Computed values

Compound & Space group & Case & experiment & Functional & Remark & Result \\
\hline
CaAg2 & P6/mmm, No. 191 & - & CaAg2 (Imma): volume = 23.05 Å³/atom (diffraction) & r²SCAN & - & V/N 23.5 A^3/atom \\
rhombohedral perovskite lanthanum aluminate & - & under biaxial strain of -1% in the (10-10) plane & unstrained LaAlO3 (perovskite, R-3c): density = 6.532 g/cm³ (from unit-cell volume); unstrained LaAlO3 (rhombohedral perovskite, R-3c): c = 13.12 Å & HSE06 & - & cell parameter along the c axis 12.93 Å; ρ 6.655 g/cm3; avg. NN distance r_NN 2.009 Å; shortest center-to-vertex distance in the O coordination polyhedron 1.885 Å; maximum distance from O to its first-shell neighbors 1.902 Å; strain perpendicular to the (10-10) plane 0.592 % \\
HgBe6Te7 & I-4m2, No. 119 & - & - & MACE-MPA-0 (machine-learned potential) & - & V/N 24.7 A^3/atom \\
Fe2AlGe & Fmm2, No. 42 & spins antiparallel between neighbouring (001) planes & - & r²SCAN & - & electronic density of states near the Fermi level (within about 0.4 eV) 0.770 states/eV per atom; largest local magnetic moment (spin contribution) 0.225 Bohr magnetons \\
Ti3Sn & Pm-3m, No. 221 & under biaxial strain of -1.6% in the (001) plane & unstrained Ti3Sn (P63/mmc): density = 6 g/cm³ & r²SCAN & - & ρ 6.130 g/cm3; avg. NN distance r_NN 2.890 Å; shortest center-to-vertex distance in the Ti coordination polyhedron 2.890 Å; maximum distance from Ti to its first-shell neighbors 2.949 Å; strain perpendicular to the (001) plane 2.366 % \\
SrNi2Pb2 & I4/mmm, No. 139 & - & - & PBEsol & without LO-TO splitting & highest phonon wavenumber at q = 0 (without LO–TO splitting) 203 cm⁻¹ \\
PtPd2Au & P4/mmm, No. 123 & under biaxial strain of +2% in the (001) plane & - & PBEsol & doubtful & energy relative to the unstrained structure 5.180 meV/atom \\
InB4PSb4 & I-4, No. 82 & - & - & MACE-MPA-0 (machine-learned potential) & without LO-TO splitting & highest phonon wavenumber at q = 0 (without LO–TO splitting) 431 cm⁻¹ \\
Ca3PdGa3Ge2 & P-62m, No. 189 & under biaxial strain of +1% in the (0001) plane & - & r²SCAN & - & strain perpendicular to the (0001) plane -0.582 % \\
Mo5Cr & C2/m & +0.5% uniaxial strain along [010] & - & r²SCAN & - & unit-cell parameter a 9.810 Å; length of lattice vector b 3.127 Å; cell parameter along the c axis 6.207 Å; ρ 9.774 g/cm3; avg. NN distance r_NN 2.671 Å; shortest center-to-vertex distance in the Cr coordination polyhedron 2.662 Å \\
Hf3TaSe8 & P-3m1, No. 164 & - & - & rev-vdW-DF2 & - & electronic density of states near the Fermi level (within about 0.4 eV) 0.257 states/eV per atom \\
Na2Hg2CaBi2 & R-3m, No. 166 & - & - & PET-MAD-S 1.6 (machine-learned potential) & without LO-TO splitting & highest phonon wavenumber at q = 0 (without LO–TO splitting) 155 cm⁻¹ \\
strontium nickel tungstate (Sr2NiWO6) & I4/m, No. 87 & +1% axial strain in the [001] direction & - & vdW-DF-cx & doubtful & electron effective mass 0.70 m_e \\
Ag5Sn & Amm2 & - & - & optB86b-vdW & doubtful: it includes the strain energy of another functional's geometry & E_f 0.01 eV atom⁻¹ \\
Fe6PtNi & Fm-3m, No. 225 & - & - & PBEsol & - & V/N 11.8 A^3/atom \\
Pd3Co3Pt2Ni2 & P4mm, No. 99 & - & - & MACE-MPA-0 (machine-learned potential) & - & E_f 0.00 eV atom⁻¹ \\
ordered Ba0.5Ca0.5Al2Se2Te2 & C222, No. 21 & uniaxially strained by +1.5% along [010], zero transverse strain & - & PBEsol & - & directionally averaged hole effective mass (harmonic mean) 0.600 m_e; energy relative to the unstrained structure 0.862 meV/atom; applied uniaxial stress (σ > 0 for tension) 0.629 GPa \\
Rb2ZrBr6 & Fm-3m, No. 225 & - & - & PET-OMat-S (machine-learned potential) & - & E_f -1.78 eV atom⁻¹ \\
Nb3Pd & Pm-3n, No. 223 & - & - & HISS & - & electronic density of states near the Fermi level (within about 0.2 eV) 0.782 states/eV per atom; Hill shear modulus 91.03 GPa; VRH-averaged elastic modulus E 238.7 GPa; C11 401.5 GPa; C12 115.5 GPa; C44 66.73 GPa \\
FeZnPb2O6 & R3, No. 146 & - & - & PBEsol & - & V/N 12.4 A^3/atom \\
CuZn7 & Fm-3m, No. 225 & - & - & SevenNet-0 (machine-learned potential) & - & E_f -0.03 eV atom⁻¹ \\
CoPt3Pd4 & C2/m, No. 12 & cell parameters taken from CoPt3Ni4 & - & HSEsol & - & electronic density of states near the Fermi level (within about 0.2 eV) 0.510 states/eV per atom; spin polarization near the Fermi level -24.91 %; largest local magnetic moment (spin contribution) 2.359 Bohr magnetons \\
Co2PtCu & P4mm, No. 99 & - & - & HISS & - & net magnetization 1.05 μ_B/atom \\
AlGaN2 & P3m1 & +1.2% uniaxial strain along [0001] & - & PBEsol & - & directionally averaged hole effective mass (harmonic mean) 0.592 m_e; energy relative to the unstrained structure 1.671 meV/atom; applied uniaxial stress (σ > 0 for tension) 4.163 GPa \\
Co2NiPd2Al5 & P-1, No. 2 & - & - & HSEsol & - & electronic density of states near the Fermi level (within about 0.4 eV) 0.377 states/eV per atom \\
CaTaNO2 & P4mm, No. 99 & - & - & PBEsol & - & C33 101.3 GPa; C44 58.44 GPa; Poisson's ratio from the Hill-averaged bulk and shear moduli 0.298; longitudinal sound speed in the polycrystalline material 5.455 km/s; transverse sound velocity v_t of the polycrystalline aggregate 2.929 km/s; θ_D from the mean sound velocity 413.5 K \\
ordered Hf0.75Ti0.25S2 & - & 2D form & - & LDA & - & VBM depth below vacuum 6.34 eV \\
ordered BaGeAs0.5P1.5 & C2, No. 5 & +1.6% axial strain in the [001] direction & - & vdW-DF-C09 & - & V/N 26.1 A^3/atom \\
Te2O3F2 & P-1, No. 2 & - & - & rev-vdW-DF2 & - & median ħω of optical transitions 6.338 eV \\
SrTiB4 & P6/mmm & - & - & MACE-MPA-0 (machine-learned potential) & - & bulk modulus 174 GPa \\
ordered Sn0.5Ge0.5Se & P2_1/m, No. 11 & - & - & HSE06 & - & theoretical electronic band gap 0.98 eV \\
W2MoS4Se2 & P-6m2, No. 187 & - & - & TASK & - & theoretical electronic band gap 1.18 eV \\